Task: estimate the MACE-MPA-0 (machine-learned potential) result for AuInBi [P3m1, #156].
Answer: bulk modulus 53 GPa

Q: What does SevenNet-0 (machine-learned potential) give for Y3IrNi2Al3 [P-62m, #189]?
A: The bulk modulus is 94 GPa.

Q: What does PET-OMat-S (machine-learned potential) give for Sc6GeS5 [C2/m, #12]?
A: The bulk modulus is 94 GPa.

Task: estimate the DFT-PBEsol result for Hf4GaSnN2 [P-6m2, #187].
Answer: bulk modulus 166 GPa

Q: What does DFT-PBEsol give for Ti3Ru4Al [Pmmm, #47]?
A: The bulk modulus is 232 GPa.

Q: What does DFT-PBEsol give for Fe5Co4 [I4/mmm]?
A: The bulk modulus is 219 GPa.

Q: What does SevenNet-0 (machine-learned potential) give for La2MnAuN [P4/mmm, #123]?
A: The bulk modulus is 67 GPa.

Q: What does DFT-r2SCAN give for AlSiO3 [P-31m, #162]?
A: The bulk modulus is 167 GPa.

Q: What does PET-OMat-S (machine-learned potential) give for MoNiAu2 [P4mm, #99]?
A: The bulk modulus is 165 GPa.

Q: What does DFT-PBEsol give for NiBi2 [Pa-3, #205]?
A: The bulk modulus is 85 GPa.

Task: estimate the rVV10 result for ThOHCl [R-3m, #166].
Answer: bulk modulus 51 GPa

Task: estimate the GFN1-xTB (tight binding) result for InGa7P5As3 [Cm, #8].
Answer: bulk modulus 66 GPa

Q: What does SevenNet-l3i5 (machine-learned potential) give for KAgZrF6 [P312, #149]?
A: The bulk modulus is 21 GPa.

Q: What does DFT-PBEsol give for Sr2Au3Zn4Sn [P-4m2, #115]?
A: The bulk modulus is 69 GPa.

Q: What does DFT-PBEsol give for Zr3O2 [R-3c, #167]?
A: The bulk modulus is 194 GPa.

Q: What does r2SCAN+rVV10 give for rocksalt germanium monoselenide [Fm-3m, #225]?
A: The bulk modulus is 67 GPa.
When GeSe (Pnma) is measured, the bulk modulus is 37.9 GPa.

Task: estimate the PET-OMat-S (machine-learned potential) result for Ti3SnO [Cmcm, #63].
Answer: bulk modulus 125 GPa

Q: What does DFT-r2SCAN give for Fe2S3N [Pm, #6]?
A: The bulk modulus is 163 GPa.

Task: estimate the DFT-r2SCAN result for SrCaPt6Ga4 [P6/mmm, #191].
Answer: bulk modulus 146 GPa

Q: What does DFT-r2SCAN give for tetragonal KN3 [I4/mcm]?
A: The bulk modulus is 25 GPa.
Experiment gives it a bulk modulus of 18.6 GPa (powder, X-ray equation of state).

Q: What does DFT-r2SCAN give for CsCd2BO3Cl2 [R32, #155]?
A: The bulk modulus is 25 GPa.

Q: What does MACE-MPA-0 (machine-learned potential) give for Cs2Li2TiSe4 [C222, #21]?
A: The bulk modulus is 17 GPa.

Task: estimate the DFT-PBEsol result for AgSeF5 [Cc, #9].
Answer: bulk modulus 8 GPa

Q: What does SevenNet-0 (machine-learned potential) give for TaRuCoGa [F-43m, #216]?
A: The bulk modulus is 214 GPa.

Q: What does DFT-PBEsol give for Zr2Ni4GaSb [P-3m1, #164]?
A: The bulk modulus is 166 GPa.

Task: estimate the SevenNet-0 (machine-learned potential) result for Ca2RuH6 [Fm-3m, #225].
Answer: bulk modulus 49 GPa

Q: What does DFT-PBEsol give for EuCoRuSi2 [I-4m2, #119]?
A: The bulk modulus is 129 GPa.

Task: estimate the DFT-HSE06 result for Sr2Pt4NiGe3 [P-4m2, #115].
Answer: bulk modulus 114 GPa

Task: estimate the PET-OMat-S (machine-learned potential) result for In2Ga6AsPBi6 [Imm2, #44].
Answer: bulk modulus 37 GPa

Task: estimate the SevenNet-0+D3(BJ) (machine-learned potential) result for W3S4Te2 [Cm].
Answer: bulk modulus 54 GPa

Q: What does PET-MAD-S 1.6 (machine-learned potential) give for MgHfIr2 [P4/mmm, #123]?
A: The bulk modulus is 163 GPa.

Q: What does PET-OMat-S (machine-learned potential) give for Ti2GeN [R-3m, #166]?
A: The bulk modulus is 148 GPa.